Simulation summary

| formula | symmetry | experiment | method | computed bandgap [eV] |
|---|---|---|---|---|
| ZrSn2O6 | Pbcn | - | DFT (r2SCAN) | 3.28 |
| Sc2InN | P6_3/mmc | - | DFT (r2SCAN) | 0.00 |
| Al2SnTe | I-42d | - | hybrid DFT (HSE06) | 1.65 |
| Y2W3O12 | P-1 | - | DFT (r2SCAN) | 4.16 |
| ordered ZnGa1.25Al0.75O4 | R-3m | - | DFT (r2SCAN) | 3.69 |
| ordered InAs0.5P0.5 | I-42d | - | hybrid DFT (HSE06) | 0.91 |
| ZrNiGe | P-62m | - | hybrid DFT (HSE06) | 0.00 |
| Ag2ZnGeTe4 | Pc | - | hybrid DFT (HSE06) | 0.96 |
| AgMg2InS4 | Cmmm | - | hybrid DFT (HSE06) | 0.82 |
| MgZn2O3 | Cmc2_1 | MgZn2O3 (alloy, P63mc): band gap 3.99 eV (film, optical transmission) | hybrid DFT (HSE06) | 3.41 |
| MoBO3 | R-3c | - | PBE0 | 3.87 |
| AgZn2AuO4 | C2/m | - | hybrid DFT (HSE06) | 2.47 |
| Rb2CuTaTe4 | Fddd | - | hybrid DFT (HSE06) | 2.13 |
| ordered GeTe0.5Se0.5 | R-3m | - | G0W0 with spin-orbit coupling | 0.41 |
| ordered Ag3Sn1.5Ge2Si1.5P6 | R3 | - | r²SCAN+rVV10 | 0.36 |
| InTa3Se2 | P4/mmm | - | DFT (PBEsol) | 0.00 |
| Ga4Sb3P | I-42m | - | hybrid DFT (HSE06) | 1.05 |
| TlPbF3 | R3m | - | HSE06 with spin-orbit coupling | 4.17 |
| Pb3(AsO4)2 | P2_1/c | - | hybrid DFT (HSE06) | 4.72 |
| TlNbO2F2 | P31m | - | r²SCAN+rVV10 | 3.46 |
| BeSiS3 | P42/mnm | - | GW (G₀W₀@r²SCAN) | 4.38 |
| Na2CuTiO4 | P-1 | - | r²SCAN+U | 2.09 |
| θ-Al2O3 | C2/m | band gap 7.4 eV (θ) | hybrid DFT (HSE06) | 6.60 |
| RuCd2Sb | P4_2/mnm | - | hybrid DFT (HSE06) | 0.00 |